DFT results

Task: estimate the HSE06 result for the AuK5P2 (11-20) surface in #166 (slab thickness = 13.9 Å).
Answer: calculated minimum direct energy gap 0.593 eV

In experiments on In0.6Al0.4P (alloy, P63mc), the band gap is 2.23 eV (nanostructure, 300 K, photoluminescence).
Q: What does PBEsol give for the ordered In0.6Al0.4P (010) surface in #8 (slab thickness = 8.1 Å)?
A: The calculated minimum direct energy gap is 1.554 eV.

Q: What does HSE06 give for the PbSeSn4Te4 (100) surface in #139 (slab thickness = 8.8 Å)?
A: The calculated minimum direct energy gap is 0.900 eV.

Q: What does SCAN+rVV10 give for the CdPb2S3 (100) surface in #44 (slab thickness = 10.6 Å)?
A: The calculated minimum direct energy gap is 0.647 eV.